Within PET-OMat-S (machine-learned potential), Mg2ZnO3 (P3m1) (-2.4% biaxial strain in the (0001) plane) is found to have a cell volume per atom of 12 Å³ per atom.
Within MACE-MPA-0 (machine-learned potential), orthorhombic perovskite lanthanum scandium oxide (-1.2% biaxial strain in the (001) plane) is found to have a cell volume per atom of 13 Å³ per atom. Experimentally, unstrained LaScO3 (Pnma) has a volume of 13.31 Å³/atom (diffraction).
ZnBiF6 (R-3) (+1.2% uniaxial strain along [0001]) was studied in DFT (PBEsol), where its cell volume per atom equals 16 Å³ per atom.
Zn3S2Se (P3m1) (-3% biaxial strain in the (0001) plane) was studied in PET-MAD-S 1.6 (machine-learned potential), where its cell volume per atom equals 20 Å³ per atom.